{"formula": "rock-salt CaO", "sg": "Fm-3m", "xc": "revTPSS", "volume [Å³ per atom]": 14.1, "measured": "volume 13.92 Å³/atom (300 K, diffraction)"}
{"formula": "MgO", "sg": "Fm-3m", "xc": "DFT-PBEsol", "volume [Å³ per atom]": 9.3, "measured": "volume 9.34 Å³/atom (diffraction)"}
{"formula": "2H-ZnSe", "xc": "MS2", "volume [Å³ per atom]": 22.6, "measured": "volume 22.39 Å³/atom (diffraction)"}
{"formula": "AlBP2", "sg": "P-4m2", "xc": "DFT-PBEsol", "volume [Å³ per atom]": 15.7}
{"formula": "InAl2P3", "sg": "P3m1", "xc": "PET-MAD-S 1.6+D3(BJ) (machine-learned potential)", "volume [Å³ per atom]": 21.9}
{"formula": "Pt", "sg": "Fm-3m", "case": "-1.6% uniaxial strain along [110]", "xc": "DFT (LDA)", "volume [Å³ per atom]": 14.7, "measured": "unstrained Pt (Fm-3m): volume 15.08 Å³/atom (diffraction)"}
{"formula": "beta-cristobalite SiO2", "sg": "I-42d", "case": "+1% uniaxial strain along [001]", "xc": "Vashishta (force field)", "volume [Å³ per atom]": 14.5, "measured": "unstrained SiO2 (P3221): volume 12.54 Å³/atom (diffraction)"}
{"formula": "wurtzite GeC", "sg": "P6_3mc", "case": "at 1.5 GPa", "xc": "PET-OMAD-S+D3(BJ) (machine-learned potential)", "volume [Å³ per atom]": 11.6}
{"formula": "AuAg2In", "sg": "P-3m1", "xc": "DFT-PBE", "volume [Å³ per atom]": 19.3}
{"formula": "YNi2B2C", "sg": "I4/mmm", "case": "-1% biaxial strain in the (001) plane", "xc": "DFT-PBEsol", "volume [Å³ per atom]": 10.5}
{"formula": "TiTaGe2", "sg": "P4mm", "xc": "PET-MAD-S 1.6 (machine-learned potential)", "volume [Å³ per atom]": 16.6}
{"formula": "NaNCO", "sg": "R3m", "case": "+0.75% biaxial strain in the (0001) plane", "xc": "DFT-PBEsol", "volume [Å³ per atom]": 14.4, "measured": "unstrained NaNCO (R3m): volume 13.93 Å³/atom (diffraction)"}
{"formula": "SrAg2Si2", "sg": "I4/mmm", "xc": "DFT-PBEsol", "volume [Å³ per atom]": 19.6, "measured": "volume 20.11 Å³/atom (diffraction)"}
{"formula": "ZB InP", "case": "at 4 GPa", "xc": "DFT-r2SCAN", "volume [Å³ per atom]": 24.4, "measured": "InP (F-43m) at ambient pressure: volume 25.03 Å³/atom (diffraction)"}
{"formula": "L12 LaSn3", "sg": "Pm-3m", "xc": "DFT-r2SCAN", "volume [Å³ per atom]": 27.5, "measured": "volume 27.17 Å³/atom (diffraction)"}
{"formula": "rock-salt RbF", "sg": "Fm-3m", "xc": "DFT-PBEsol", "volume [Å³ per atom]": 22.1, "measured": "volume 22.43 Å³/atom (diffraction)"}
{"formula": "TaW2CN2", "sg": "P-6m2", "xc": "DFT-PBEsol", "volume [Å³ per atom]": 10.3}
{"formula": "NiAs-type NiTe", "xc": "DFT-PBEsol", "volume [Å³ per atom]": 17.7, "measured": "volume 18.15 Å³/atom (diffraction)"}
{"formula": "InAlO3", "sg": "R3m", "case": "-2.4% biaxial strain in the (0001) plane", "xc": "PW91", "volume [Å³ per atom]": 11.0}
{"formula": "beta-AgI", "case": "at 1 GPa", "xc": "DFT-PBE", "volume [Å³ per atom]": 35.1, "measured": "AgI (P63mc) at ambient pressure: volume 34.03 Å³/atom (diffraction)"}
{"formula": "SrMg2Sb2", "sg": "P-3m1", "xc": "DFT-PBE", "volume [Å³ per atom]": 31.0, "measured": "volume 29.96 Å³/atom (diffraction)"}
{"formula": "CdZnSSe", "sg": "P3m1", "xc": "MACE-MPA-0+D3(BJ) (machine-learned potential)", "volume [Å³ per atom]": 24.1}
{"formula": "ScIn2GaN4", "sg": "R-3m", "xc": "DFT-PBEsol", "volume [Å³ per atom]": 11.5}
{"formula": "SnPbTe2", "sg": "P4/mmm", "xc": "DFT-PBEsol", "volume [Å³ per atom]": 32.1}
{"formula": "rock-salt TiC", "sg": "Fm-3m", "case": "-0.8% biaxial strain in the (110) plane", "xc": "GFN1-xTB (tight binding)", "volume [Å³ per atom]": 9.7, "measured": "unstrained TiC (Fm-3m): volume 10.13 Å³/atom (diffraction)"}
{"formula": "TaNbW2", "sg": "P4/mmm", "xc": "DFT-r2SCAN", "volume [Å³ per atom]": 16.8}
{"formula": "CaF2-type PtGa2", "xc": "DFT-PBE", "volume [Å³ per atom]": 18.1, "measured": "volume 17.21 Å³/atom (diffraction)"}
{"formula": "cubic ScN", "case": "+2.4% uniaxial strain along [110]", "xc": "DFT (LDA)", "volume [Å³ per atom]": 11.0, "measured": "unstrained ScN (Fm-3m): volume 11.46 Å³/atom (diffraction)"}
{"formula": "AgPd3", "sg": "Pm-3m", "xc": "DFT-PBE", "volume [Å³ per atom]": 15.9}
{"formula": "B1 MgTe", "xc": "PBE+D3", "volume [Å³ per atom]": 26.0, "measured": "MgTe (P63mc): volume 33.00 Å³/atom (diffraction)"}
{"formula": "NbW3", "sg": "Pm-3m", "xc": "DFT-PBEsol", "volume [Å³ per atom]": 16.5}
{"formula": "SrHgO2", "sg": "R-3m", "case": "+1.5% biaxial strain in the (0001) plane", "xc": "DFT-PBEsol", "volume [Å³ per atom]": 20.3, "measured": "unstrained SrHgO2 (P3221): volume 20.14 Å³/atom (diffraction)"}